Within GGA-PBE, cesium hexabromoplatinate (Cs$_2$PtBr$_6$) in Fm-3m is found to have a theoretical band gap of 1.42 eV. Experimentally, it has an optical gap of 1.88 eV (powder).
Within MACE-MPA-0 (machine-learned potential), Fe$_2$Co$_2$PdNi$_3$ in Pmm2 (+1% (001) biaxial strain) is found to have a volume of 12.0 Å³ per atom.